Computed values

formula	symmetry	theory	elastic stiffness coefficient c33 [GPa]	elastic stiffness coefficient c44 [GPa]	elastic stiffness coefficient c66 [GPa]	measured
wurtzite cadmium(II) selenide	P6₃mc, No. 186	r2SCAN+D3	83.2	12.4	13.7	C33 = 84.5 GPa (at room temperature, on a single crystal), C44 = 13.17 GPa (single crystal, 298 K), C66 = 14.3 GPa
chalcopyrite cadmium germanium diarsenide	-	vdW-DF2	55.6	29.6	27.4	C33 = 86.6 GPa (single crystal), C44 = 42.1 GPa (chalcopyrite, single crystal, 290 K, ultrasonic wave velocity), C66 = 42.3 GPa (single crystal)
AlCTa₂ MAX phase	P6₃/mmc, No. 194	OFR2	344	159	110	-
smithsonite (zinc(II) carbonate)	R3̄c, No. 167	r2SCAN+D3	169	47.7	76.9	-
tungsten tetraboride	P6₃/mmc, No. 194	LAK	1012	156	240	-
zincblende zinc monoselenide	-	BEEF-vdW	74.7	35.8	35.8	C44 = 40.6 GPa (zinc blende)
copper indium ditelluride	I4̄2d, No. 122	HSE06+D3	72.7	30.5	30.7	-
zincblende beryllium telluride	-	PBE	96.4	49.4	49.4	-
Al₂Gd	Fd3̄m, No. 227	optB86b-vdW	166	58.8	58.8	C44 = 64.61 GPa (4 K, measured elastic constants)
rhombohedral Sb2Te3	R-3m	rVV10	42.5	25.0	26.3	-
Bi2MnTe4	R-3m	r2SCAN+rVV10	37.8	18.4	23.8	-
orthorhombic LaGaO3	Pnma	r2SCAN0	363	115	98.2	-
α-Sr3(PO4)2	R-3m	r2SCAN	201	47.2	46.5	-
skutterudite cobalt triarsenide	-	r2SCAN0	293	99.7	99.7	-
PdCrO2	R-3m	r2SCAN0	609	52.1	91.4	-
rock-salt CsF	Fm-3m	r2SCANh	51.7	7.3	7.3	C44 = 7.58 GPa (rocksalt)
hematite (diiron trioxide)	-	rVV10	256	61.9	72.4	C33 = 299.2 GPa (single crystal, 298 K, ultrasonic), C44 = 85 GPa (α, 300 K), C66 = 93.5 GPa (hematite, single crystal)
CeRhAs	Pnma	PBE	199	29.5	36.5	-
potassium lead chloride	P2₁/c, No. 14	BLYP	21.2	4.9	5.3	-
dhcp lanthanum metal	-	LDA	69.3	17.2	19.8	-
cubic potassium metatantalate	-	r2SCAN	462	108	108	C44 = 99 GPa (cubic perovskite, single crystal, Brillouin scattering)
L10 IrNb	-	AM05	477	150	52.6	-
fcc elemental lead	-	rev-vdW-DF2	51.1	18.8	18.8	C44 = 14.4 GPa (fcc, single crystal, 298 K)
strontium metagermanate	Pm3̄m, No. 221	SCAN	324	161	161	-